Simulation summary

Formula, Space group, System, Method, Remark, Result, experiment
NaZn2InS4, Cm, -, MACE-MPA-0 (machine-learned potential), -, B_0 44 GPa, -
TiTaSi, P4/nmm, "(100) surface, 10.7 Å film", r2SCAN, -, specific surface energy 2.5 J m⁻², -
DySe, -, "(001) film, about 12 Å thick, with Y for the outermost Dy", r2SCAN, "doubtful: the cells may be in different spin or electronic states, so their differences needn't come from the stated change", work function Φ 2.4 eV, -
Cu2ZnI4, I-42m, "cadmium atom occupying a copper lattice site (Cd(Cu)), 1 in 10", HSE06, -, computed largest energy gap near the Fermi level 1.716 eV; computed energy separation between the highest filled and lowest empty states 0.718 eV; net spin magnetization integrated over the cell 1 μB; maximum spin magnetic moment on a single atom 0.285 μB, "Cu2ZnI4 (I-42m): band gap = 3.1 eV (film, optical absorption)"
(1 0 0) Pb5SSe4 surface, I4/m, 9.6 Å film, PBEsol, -, specific surface energy 0.3 J m⁻², -
Fe3Co5, P3m1, -, PET-OMat-S (machine-learned potential), -, V/N 11 Å^3/atom, -
(1 1 0) PtPd4 surface, I4/m, 13.0 Å film, r2SCAN+D3(BJ)-ATM+SOC, doubtful: it includes the strain energy of another functional's geometry, specific surface energy 2.1 J m⁻², -
CeNi2Al3, P6/mmm, "neutral cerium vacancy (V(Ce)), 36-atom cell", LDA, -, density of states within about 0.4 eV of the Fermi energy 1.637 states/eV per atom, -
(1 0 0) LaAu2GaSn surface, P4/nmm, 9.1 Å film, r2SCAN, -, mean distance to the closest neighbouring atom 2.766 Å; height difference between the highest and lowest nuclei in the film 8.000 Å; shortest nearest-neighbor distance 2.557 Å, -
(11-20) Zn4S3Te surface, R3m, 5.9 Å film, PBEsol, -, electron affinity χ 3.7 eV, -
L12 Ni3Fe, -, -, PBEsol, -, density of states within about 0.4 eV of the Fermi energy 0.863 states/eV per atom; spin polarisation near the Fermi level -58.07 %; maximum spin magnetic moment on a single atom 2.876 μB, "ordered moment = 2.97 μB (for Fe, neutron diffraction)"
InGa3Se4, P2/m, "sheet, 2 layers", PET-MAD-S 1.6+D3(BJ) (machine-learned potential), -, cleavage energy 0.3 J m⁻², -
Ba2CuPoO6, Fm-3m, "neutral Cu-on-Po antisite, 40-atom cell", WC, -, density of states within about 0.4 eV of the Fermi energy 0.526 states/eV per atom, -
Hf3NbCN2, Imm2, -, r2SCAN, -, unit-cell parameter a 4.445 Å; b lattice parameter 4.559 Å; c 9.121 Å; volumetric mass density 12.01 g/cm3; mean distance to the closest neighbouring atom 2.205 Å; shortest nearest-neighbor distance 2.147 Å, -
MoRuGe, P-6m2, -, optPBE-vdW, -, density of states within about 0.2 eV of the Fermi energy 0.395 states/eV per atom; mean Fermi speed 5.058 10⁵ m/s, -
(1 0 0) Ag2AlBO4 surface, I-4, 9.6 Å film, optPBE-vdW, doubtful: it includes the strain energy of another functional's geometry, specific surface energy 1.4 J m⁻², -
cubic indium monophosphide, F-43m, "neutral oxygen interstitial defect (O(i)), 32-atom cell, In-rich", PBEsol, -, energy of formation -1.2 eV, -
TaW2MoSe8, Cm, "neutral tungsten vacancy (V(W)) (site 1 of 2), 24-atom cell, from the pure elements", HSE06+D3(BJ), doubtful: it includes the strain energy of another functional's geometry, energy of formation 5.4 eV, -
Ti5Ru8Al3, P2/m, "Cd substituting for Al (site 2 of 2), 1 in 6", HSE06, -, density of states within about 0.4 eV of the Fermi energy 0.295 states/eV per atom, -
BaSiTe3, P-1, "(100) surface, 5.6 Å film", r2SCAN, -, electron affinity χ 3.5 eV, -
(1 0 0) SrTe2 surface, I4/mcm, 3.5 Å film, r2SCAN, -, ionisation energy 4.7 eV, -
(1 1 0) CrMn2Si surface, Fm-3m, 3.9 Å film, PBEsol+SOC, doubtful, specific surface energy 2.7 J m⁻², -
Ca3SnSe4, -, "(110) film, about 12 Å thick ({100} on the underlying cubic axes), with Zn for the outermost Ca", HISS, "doubtful: the k-points may have missed a band edge, or a crossing of bands", ionisation energy 5.7 eV, -
MnFe4, Fmmm, -, rMS-RPBEl, -, computed band gap E_g 0.0 eV, -